Simulation summary

Task: estimate the HSE06 hybrid DFT result for YbF₂ (P4₂/mnm).
Answer: computed band gap E_g 1.41 eV

Q: What does HSE06 hybrid DFT give for K₃Y(BO₃)₂ (Pnnm)?
A: The computed band gap E_g is 4.87 eV.

Task: estimate the HSE06 hybrid DFT result for ThTa₂O₇ (Imma).
Answer: computed band gap E_g 3.94 eV

Task: estimate the HSE06 hybrid DFT result for SrLaMnNbO₆ (P2₁).
Answer: computed band gap E_g 3.33 eV

Task: estimate the HSE06 hybrid DFT result for Sr₄HfTi₃O₁₂ (Cmmm).
Answer: computed band gap E_g 3.42 eV

Q: What does HSE06 hybrid DFT give for NaBiTe₂ (I4₁/amd) (remark: without spin-orbit coupling)?
A: The computed band gap E_g is 0.75 eV.

Q: What does r2SCAN meta-GGA give for Ba2Au17 (R-3m)?
A: The computed band gap E_g is 0.00 eV.

Task: estimate the HSE06 hybrid DFT result for Ag₂ZnSiS₄ (I4̄).
Answer: computed band gap E_g 2.88 eV
Experiment gives Ag2ZnSiS4 (Pc) an optical gap of 3.28 eV (at an unstated temperature, by diffuse reflectance spectroscopy).

Q: What does HSE06 hybrid DFT give for Cu₂TeSe₃ (Cc)?
A: The computed band gap E_g is 1.11 eV.

Q: What does HSE06 hybrid DFT give for Gd₃ScO₆ (Cmc2₁)?
A: The computed band gap E_g is 5.22 eV.

Task: estimate the HSE06 hybrid DFT result for Sb₂SiO₅ (Cmc2₁).
Answer: computed band gap E_g 4.37 eV

Q: What does HSE06 hybrid DFT give for GeSbTe₃ (R3̄)?
A: The computed band gap E_g is 0.54 eV.